First-principles data

1. cubic SrZrO$_3$: PBE bulk elastic modulus 152 GPa [measured: SrZrO3 (Pnma): bulk modulus 157 GPa (powder, quoted from McKnight et al. and Knight and Bull)]
2. Y$_2$ScGaN$_4$ (space group No. 166): PBE0 calculated bandgap 2.21 eV